First-principles data

When CoPdSn<sub>4</sub> (#123) (on the lattice of CoNiSn4) is calculated with PBEsol, the average nearest-neighbor distance is 2.636 Å and the mean Pd-site bond distance (CN = 8) is 2.701 Å.
We ran LDA on K<sub>3</sub>InCl<sub>6</sub> (#225) (at 3 GPa) and found that its electron effective mass is 0.43 m₀.
We ran PBE on Pt<sub>2</sub>Ge (#62) and found that its V/N is 16.0 Å³/atom.
We ran PBE+D3(BJ) on AuInBr4 (C2/m) (remark: doubtful) and found that its reciprocal of the direction-averaged inverse hole effective mass is 1.549 m₀.
When CdInGaO<sub>4</sub> (#74) (-1.5% biaxial strain in the (100) plane) is calculated with PBE, the V/N is 13.0 Å³/atom.
When GaN (-1.2% uniaxial strain along [1-100]) is calculated with PET-OMAD-S (machine-learned potential), the E<sub>strained</sub> − E<sub>unstrained</sub> is 1.476 meV per atom and the applied uniaxial stress (σ > 0 for tension) is -3.354 GPa.
When AlAsO4 (I-4) (-1.6% biaxial strain in the (001) plane) is calculated with PBEsol, the V/N is 16.2 Å³/atom. Experiment gives unstrained AlAsO4 (P3121) a volume of 13.61 Å³/atom (173 K, diffraction).
We ran LDA on Y<sub>2</sub>MgP<sub>2</sub>Br<sub>2</sub> (#160) and found that its calculated lowest direct bandgap is 1.076 eV.
We ran PBEsol on TiSiC2 (P3m1) (-1% uniaxial strain along [0001]) and found that its unit cell dimension a is 3.250 Å, its c is 5.006 Å, its ρ is 3.625 g/cm3, its average nearest-neighbor distance is 1.911 Å, its minimum first-shell coordination distance d<sub>min</sub> of C is 1.877 Å and its longest C–X distance (X = first-shell neighbor) is 2.107 Å.
When Ni<sub>2</sub>Cu<sub>3</sub>Al<sub>3</sub> (#99) (at 10 GPa) is calculated with PBEsol, the near-Fermi-level density of states (DOS, window half-width ≈ 0.2 eV) is 0.374 states/eV per atom.
We ran PBE+U on Sm<sub>2</sub>SbVO<sub>7</sub> (#74) and found that its unit cell dimension a is 7.370 Å, its unit-cell parameter b is 7.468 Å and its c is 10.44 Å.
We ran rev-vdW-DF2 on FeTe2 (P63/mmc) and found that its heat of formation is -0.04 eV atom⁻¹. Experimentally, FeTe2 (Pnnm) has a formation enthalpy of -17.2 kcal/mol (298 K).
We ran PBEsol on V2AlC MAX phase (P63/mmc) and found that its V/N is 11.7 Å³/atom.
When KEuHfNbO6 (F-43m) is calculated with PET-OMat-S (machine-learned potential), the V/N is 13.7 Å³/atom.
When Ge<sub>3</sub>C (#156) (-2.4% uniaxial strain along [11-20]) is calculated with PBEsol, the V/N is 16.9 Å³/atom.
When LaScO<sub>3</sub> (#167) (on the lattice of LaLuO3) is calculated with LDA, the electron effective mass is 1.14 m₀.
When In3ScAl2N6 (P31m) is calculated with r²SCAN, the heat of formation is -0.84 eV atom⁻¹.
When Ni2Si (Pnma) (-0.5% uniaxial strain along [001]) is calculated with PBEsol, the longest Ni–X distance (X = first-shell neighbor) is 2.672 Å and the average transverse strain is 0.178 %.
When VAsCl (#38) (-0.8% uniaxial strain along [001]) is calculated with PBE+D3(BJ), the net magnetization is 0.00 Bohr magnetons per atom.
When a freestanding sheet of GeS<sub>2</sub> (-0.8% biaxial strain in its plane) is calculated with SevenNet-l3i5 (machine-learned potential), the E<sub>strained</sub> − E<sub>unstrained</sub> is 0.947 meV per atom and the average in-plane stress σ<sub>2D</sub> (+ tensile, − compressive) is -0.472 N/m.
When a freestanding sheet of GeS (+1.6% uniaxial strain in its plane, at right angles to a shortest lattice vector) is calculated with LDA, the CBM depth below vacuum is 3.84 eV.
We ran PW91 on GaBAsSb (#71) and found that its near-Fermi-level density of states (DOS, window half-width ≈ 0.2 eV) is 0.444 states/eV per atom and its mean carrier speed at the Fermi energy is 9.136 10⁵ m/s.
We ran EAM (force field) on Ni3Fe (C2/m) (+1% biaxial strain in the (001) plane) and found that its V/N is 11.2 Å³/atom. As measured, unstrained Ni3Fe (Pm-3m) has a volume of 11.14 Å³/atom (diffraction).
We ran WC on KNaH2Te2 (Pm) (+1.2% uniaxial strain along [010]) and found that its calculated band gap is 2.11 eV.